{"formula": "Be₆NiZn", "sg": "R-3m", "xc": "DFT-HSE06", "density of states within about 0.2 eV of the Fermi energy [states/eV per atom]": 0.156}
{"formula": "LaY₂Sc₂", "case": "(101) surface slab, ~12 Å thick, indexed on the ordered crystal's axes, outermost Sc replaced by Zr", "xc": "DFT-r2SCAN", "density of states within about 0.2 eV of the Fermi energy [states/eV per atom]": 1.471}
{"formula": "HfPdCuSi₂", "sg": "I-4m2", "xc": "v2-sregTM", "density of states within about 0.2 eV of the Fermi energy [states/eV per atom]": 0.265}
{"formula": "Co₂Pd₂Ni(110) surface", "sg": "I4mm", "case": "thickness t = 5.5 Å", "xc": "DFT-PBEsol", "density of states within about 0.2 eV of the Fermi energy [states/eV per atom]": 1.270, "spin polarization P close to the Fermi level [%]": -67.32, "largest atomic spin magnetic moment [μ_B]": 2.008}
{"formula": "TiAgAl₂(100) surface", "sg": "I-4m2", "case": "thickness t = 3.9 Å", "xc": "HSE12", "density of states within about 0.2 eV of the Fermi energy [states/eV per atom]": 0.619}
{"formula": "BaSrCuGe(11-20) surface", "sg": "R3m", "case": "thickness t = 4.3 Å", "xc": "DFT (LDA)", "density of states within about 0.2 eV of the Fermi energy [states/eV per atom]": 0.708}
{"formula": "Co3Al", "sg": "Fm-3m", "case": "(110) surface, 4.0 Å film", "xc": "WC", "density of states within about 0.2 eV of the Fermi energy [states/eV per atom]": 1.183, "spin polarization P close to the Fermi level [%]": -54.29, "largest atomic spin magnetic moment [μ_B]": 1.727}
{"formula": "Sc₄Ir₃", "sg": "R-3m", "xc": "DFT-r2SCAN", "density of states within about 0.2 eV of the Fermi energy [states/eV per atom]": 0.587}
{"formula": "RhPt₅(100) surface", "sg": "Cmmm", "case": "thickness t = 9.7 Å", "xc": "DFT-PBEsol", "density of states within about 0.2 eV of the Fermi energy [states/eV per atom]": 1.810}
{"formula": "Sc₅Co", "sg": "C2/m", "xc": "HSEsol", "density of states within about 0.2 eV of the Fermi energy [states/eV per atom]": 0.881}
{"formula": "Ni₂AgSi", "case": "(110) surface slab, ~8 Å thick, indexed on the ordered crystal's axes, outermost Ag replaced by Zn", "xc": "DFT-HSE06", "density of states within about 0.2 eV of the Fermi energy [states/eV per atom]": 0.365}
{"formula": "full-Heusler ScPd₂Sn(110) surface", "case": "thickness t = 4.6 Å", "xc": "DFT-HSE06", "density of states within about 0.2 eV of the Fermi energy [states/eV per atom]": 0.385}
{"formula": "TiNiP(001) surface", "sg": "Pnma", "case": "thickness t = 13.7 Å", "xc": "DFT-PBEsol", "density of states within about 0.2 eV of the Fermi energy [states/eV per atom]": 0.881}
{"formula": "Ti₄Mo₃", "sg": "C2/m", "xc": "HSEsol", "density of states within about 0.2 eV of the Fermi energy [states/eV per atom]": 0.884}
{"formula": "TiMnSb(001) surface", "sg": "P4/nmm", "case": "thickness t = 18.1 Å", "xc": "DFT-PBEsol", "density of states within about 0.2 eV of the Fermi energy [states/eV per atom]": 0.542}
{"formula": "MnAl(101) surface", "sg": "P4/mmm", "case": "thickness t = 8.5 Å", "xc": "HISS", "density of states within about 0.2 eV of the Fermi energy [states/eV per atom]": 0.274, "spin polarization P close to the Fermi level [%]": -22.05, "largest atomic spin magnetic moment [μ_B]": 4.047}
{"formula": "Ag6InAl", "sg": "R-3", "case": "(11-20) surface, 7.6 Å film", "xc": "DFT (LDA)", "density of states within about 0.2 eV of the Fermi energy [states/eV per atom]": 0.349}
{"formula": "TiRu₂Pt₂Al₃(110) surface", "sg": "P4mm", "case": "thickness t = 10.9 Å", "xc": "SOGGA", "density of states within about 0.2 eV of the Fermi energy [states/eV per atom]": 0.461}
{"formula": "epsilon1-Cu3Ge", "sg": "Pmmn", "case": "(001) surface, 4.5 Å film", "xc": "DFT-r2SCAN", "remark": "doubtful", "density of states within about 0.2 eV of the Fermi energy [states/eV per atom]": 0.315}
{"formula": "HfTaC₂(110) surface", "sg": "P4/nmm", "case": "thickness t = 9.0 Å", "xc": "DFT-PBEsol", "density of states within about 0.2 eV of the Fermi energy [states/eV per atom]": 0.211}
{"formula": "MoPt₅Cu₄", "sg": "P4/mmm", "xc": "r²SCAN+D3(BJ)-ATM", "density of states within about 0.2 eV of the Fermi energy [states/eV per atom]": 0.689}
{"formula": "HfAuCuIn", "sg": "F-43m", "xc": "DFT-HSE06", "density of states within about 0.2 eV of the Fermi energy [states/eV per atom]": 0.279, "Fermi-surface average of v_F [10⁵ m/s]": 8.601}
{"formula": "YbRu₂Ge₂(100) surface", "sg": "I4/mmm", "case": "thickness t = 6.3 Å", "xc": "DFT-HSE06", "remark": "doubtful", "density of states within about 0.2 eV of the Fermi energy [states/eV per atom]": 0.433}
{"formula": "CaAuAs(11-20) surface", "sg": "P-6m2", "case": "thickness t = 19.5 Å", "xc": "DFT-r2SCAN", "density of states within about 0.2 eV of the Fermi energy [states/eV per atom]": 0.220}
{"formula": "ScZrZn3", "case": "(010) film, about 13 Å thick (on the ordered crystal's own axes), with Mg for the outermost Sc", "xc": "DFT-HSE06", "density of states within about 0.2 eV of the Fermi energy [states/eV per atom]": 0.488}
{"formula": "SrPd₅Bi₂", "case": "(001) surface slab, ~12 Å thick, indexed on the ordered crystal's axes, outermost Bi replaced by Pb", "xc": "vdW-DF-cx", "density of states within about 0.2 eV of the Fermi energy [states/eV per atom]": 0.811}
{"formula": "UCu₂Si₂", "sg": "I4/mmm", "xc": "DFT (LDA)", "density of states within about 0.2 eV of the Fermi energy [states/eV per atom]": 1.470, "spin polarization P close to the Fermi level [%]": 70.96, "largest atomic spin magnetic moment [μ_B]": 1.824, "measured": "ordered moment 2 μB (for U, neutron powder diffraction)"}
{"formula": "AgZn4", "sg": "I4/m", "case": "(110) surface, 13.0 Å film", "xc": "DFT-HSE06", "density of states within about 0.2 eV of the Fermi energy [states/eV per atom]": 0.274}
{"formula": "RhPt₂Zn(100) surface", "sg": "I4/mmm", "case": "thickness t = 3.8 Å", "xc": "HSEsol", "density of states within about 0.2 eV of the Fermi energy [states/eV per atom]": 0.431, "spin polarization P close to the Fermi level [%]": -30.91, "largest atomic spin magnetic moment [μ_B]": 0.811}
{"formula": "HfNbN2", "sg": "Pbcm", "case": "(010) surface, 10.5 Å film", "xc": "HISS+SOC", "density of states within about 0.2 eV of the Fermi energy [states/eV per atom]": 0.207}
{"formula": "Sr₂Ca₂Zn₃", "sg": "R-3m", "xc": "DFT-PBEsol", "density of states within about 0.2 eV of the Fermi energy [states/eV per atom]": 0.750}
{"formula": "TaMn", "sg": "Pm-3m", "xc": "DFT-PBEsol", "density of states within about 0.2 eV of the Fermi energy [states/eV per atom]": 0.270, "Fermi-surface average of v_F [10⁵ m/s]": 6.491}